MoTe2 (P-6m2), at 2 GPa / evGW0@PBEsol / strong-absorption onset (α = 10 μm⁻¹): 1.687 eV / R(589 nm): 46.68 % / optical extinction coefficient at a wavelength of 589 nm: 1.473 / refractive index at 193 nm: 1.202 / optical extinction coefficient at a wavelength of 193 nm: 2.042; vs experimental value: MoTe2 (2H, P63/mmc) at ambient pressure: refractive index = 3.3 (at 1550 nm, along c, spectroscopic ellipsometry)
Cs2GaH4F (P4/mmm) / HSE06 / mean atomic volume: 21 Å3/atom
trigonal Pt₂RuTiSi₅ (P3m1), -0.75% uniaxial strain along [0001] / MACE-MPA-0 (machine-learned potential) / mean atomic volume: 16 Å3/atom
MgHF (Pmn21) / HSE06 / theoretical E_gap: 6.0 eV
triclinic C₄H₅N₃O₂ (P1) / rVV10 (remark: without LO-TO splitting) / highest phonon wavenumber at q = 0 (without LO–TO splitting): 3154 1/cm
orthorhombic Sc₂Te₂Se (Immm) / MACE-MPA-0 (machine-learned potential) (remark: without LO-TO splitting) / highest phonon wavenumber at q = 0 (without LO–TO splitting): 214 1/cm
hexagonal SnHf₃ (P6₃/mmc) / HSE06 / mean atomic volume: 22 Å3/atom
hexagonal CuPtSr₂ (P6₃/mmc), +3% biaxial strain in the (0001) plane / r2SCAN+SOC / theoretical E_gap: 0.0 eV
Zr6NiGe2 (P-62m) / PBEsol / D(E) averaged from about 0.2 eV below to about 0.2 eV above EF: 1.067 states/eV per atom
tetragonal Al₄InAs₄Sb (I-4m2), on the lattice of GaAl4As4Sb / PBEsol / single-crystal elastic constant C13: 62.41 GPa / single-crystal elastic constant C33: 104.2 GPa / single-crystal elastic constant C44: 43.81 GPa / Hill-averaged Poisson ratio: 0.310 / polycrystalline longitudinal elastic wave velocity vl: 5.237 km/s / transverse acoustic velocity vT in polycrystalline form: 2.747 km/s
triclinic GaHgCl₄ (P-1), -1.2% uniaxial strain along [100] / r2SCAN+D3(BJ) / mean atomic volume: 27 Å3/atom
monoclinic Mo₂TiHfN₂ (Pm) / HSEsol / theoretical E_gap: 0.0 eV
tetragonal SnBa₅ (P4/mmm) / PBEsol+D3(BJ) / D(E) averaged from about 0.2 eV below to about 0.2 eV above EF: 1.495 states/eV per atom
orthorhombic Co₅Rh₃ (Pmm2) / r2SCAN (remark: doubtful: it includes the strain energy of another functional's geometry) / E_f: 0.0 eV per atom
monoclinic Al₃P₂As (C2/m), C2/m order / PBEsol / mean atomic volume: 17 Å3/atom
TaCo4Au (F-43m) / vdW-DF-C09 (remark: doubtful) / magnetic moment: 0.4 μB per atom